Calculated properties

crystal; symmetry; system; lab value; functional; V/N [Å³/atom]
tetragonal Lu2Ta15Rh3; P4/mmm; NM calculation; -; DFT (r2SCAN); 18
orthorhombic BaPdH; Cmcm; -; -; DFT (r2SCAN); 20
tetragonal YThBi4; P4mm; -; -; r2SCAN+rVV10; 31
trigonal PbCu2GeS4; P3_121; -; -; r2SCAN+rVV10; 20
MgOsSi; Pnma; -; -; DFT (PBEsol); 15
monoclinic Li2ZrTe3; C2/m; -; -; BEEF-vdW; 26
rhombohedral RbLaO2; R-3m; -; volume 19.82 Å³/atom (diffraction); DFT (r2SCAN); 20
tetragonal AgZn2InTe4; I-42m; -; -; DFT (r2SCAN); 31
orthorhombic CaSiN2; Pna2_1; -; CaSiN2 (Pbca): volume 12.11 Å³/atom (150 K, diffraction); DFT (r2SCAN); 12
Y2Ge3Cl12; P-3; -; -; r2SCAN+D4; 28
tetragonal BaGa4; I4/mmm; -; volume 22.48 Å³/atom (diffraction); DFT (PBE); 23
cubic CsMnO4; F-43m; -; CsMnO4 (Pnma): volume 19.32 Å³/atom (diffraction); DFT (r2SCAN); 21
cubic CaGa2O4; Fd-3m; -; CaGa2O4 (P21/c): volume 13.29 Å³/atom (diffraction); DFT (r2SCAN); 12
monoclinic Li2P2S6; C2/m; -; volume 20.67 Å³/atom (diffraction); r2SCAN+D4; 21
monoclinic Li3AgCl4; Cm; -; -; DFT (r2SCAN); 25
orthorhombic WP; -; -; volume 14.39 Å³/atom (diffraction); DFT (r2SCAN); 15
Heusler Ni2HfAl; Fm-3m; -; -; DFT (r2SCAN); 14
tetragonal ThPa3As; I4/mmm; -; -; DFT (r2SCAN); 25
rhombohedral KAgBr3; R-3c; -; -; r2SCAN+rVV10; 29
tetragonal ZrPt5Ga2; I4/mmm; -; -; DFT (r2SCAN); 15
CuRh3Te6; R-3; -; -; DFT (r2SCAN); 23
rhombohedral LaGeCl; R-3m; -; -; r2SCAN+rVV10; 27
Na2RaSrAs2; P4/nmm; -; -; r2SCAN+rVV10; 29
tetragonal AsOCl; P4/nmm; -; -; r2SCAN+D4; 16
cubic Laves phase CuBe2; -; -; -; DFT (r2SCAN); 9
rhombohedral Y2GeI2; R-3m; -; -; rev-vdW-DF2; 32
monoclinic Cu2AlTeI3; Cm; -; -; HSE06+D3; 29
monoclinic NbO2Cl; P2_1/m; -; -; r2SCAN+rVV10; 18
BaPd(SeO3)2; C2/m; -; -; DFT (r2SCAN); 17
ScAlO3; R3m; -; ScAlO3 (Pnma): volume 9.30 Å³/atom (293 K, diffraction); r2SCAN+rVV10; 10
triclinic Cs3Mg(PH2)2(PO4); P-1; -; -; DFT (r2SCAN); 23
Ni4SnGe3; P21/m; -; -; DFT (r2SCAN); 14